Calculated properties

When Rb2LaScS4 [P-3m1] (on the lattice of Rb2YScS4) is calculated with HISS, the computed band gap is 3.20 eV. We ran LAK on chalcopyrite silver gallium telluride and found that its computed band gap is 0.95 eV. Experiment gives it a band gap of 1.32 eV (chalcopyrite, direct). We ran DFT (r2SCAN) on trigonal YAgSe2 [P3m1] and found that its computed band gap is 2.13 eV. When trigonal Sc3GeTe2 [P-3m1] (in the Y3GeTe2 lattice) is calculated with DFT-LDA, the computed band gap is 0.00 eV. When trigonal BaCu2GeS4 [P3121] ((0001) plane strained biaxially by +1.6%) is calculated with hybrid DFT (HSE06), the computed band gap is 2.34 eV. Experimentally, unstrained BaCu2GeS4 (P3121) has a band gap of 2.47 eV (powder). When TiNi6Si4 [P-6m2] is calculated with HSE12s, the computed band gap is 0.00 eV. We ran hybrid DFT (HSE06) on monoclinic H2Pb2Se2BrCl [Cm] and found that its computed band gap is 2.46 eV. When FeSi [P6/mmm] (on the lattice of FeGe) is calculated with DFT-LDA, the computed band gap is 0.00 eV. Measurements on unstrained FeSi (B20 (ε), P213) find a band gap of 0.05 eV. When Pb2Sb2STe4 [R3m] is calculated with DFT (r2SCAN), the computed band gap is 0.31 eV. We ran AM05 on monoclinic MgY4Se7 [Cm] (uniaxial strain ∥ [010]: +3%) and found that its computed band gap is 0.69 eV. When monoclinic BaSi2 (barium disilicide) [C2/m] is calculated with hybrid DFT (HSE06), the computed band gap is 0.00 eV. Experimentally, BaSi2 (phase not stated) has a band gap of 1.3 eV (indirect, approximate). When ZrTiAu8 [P4/m] is calculated with WC, the computed band gap is 0.00 eV. We ran M08-HX on tetragonal In4GaAl3P8 [P-4m2] and found that its computed band gap is 4.04 eV. When tetragonal In2AsN [P4/mmm] is calculated with WC, the computed band gap is 0.00 eV. We ran DFT-LDA on monoclinic Pb3SnS4 [C2/m] ((001) plane strained biaxially by -0.75%) and found that its computed band gap is 0.00 eV. We ran HSE12s on orthorhombic RbK3Cu4O4 [Imm2] and found that its computed band gap is 2.72 eV. We ran GW (G₀W₀@r2SCAN) on orthorhombic SnSiO4 [Cmmm] and found that its computed band gap is 4.67 eV. When K2NiF4-type C2S is calculated with B3PW91, the computed band gap is 6.44 eV. When tetragonal LaAu4ZnIn [I-4m2] is calculated with HISS, the computed band gap is 0.00 eV. We ran hybrid DFT (HSE06) on Mg2AgInS4 [I-42m] and found that its computed band gap is 2.84 eV. We ran DFT (PBEsol) on tetragonal YTi2N3 [I4/mmm] (under 3 GPa pressure) and found that its computed band gap is 0.00 eV. We ran DFT (PBEsol) on trigonal CaCd5As4 [P-3m1] and found that its computed band gap is 0.00 eV. When GeS2 [P21/c] is calculated with TPSSh, the computed band gap is 3.21 eV. Experiment gives GeS2 (phase not stated) a band gap of 3.4 eV. When monoclinic Ag2HgSnSe3S [Cm] is calculated with hybrid DFT (HSE06), the computed band gap is 0.54 eV.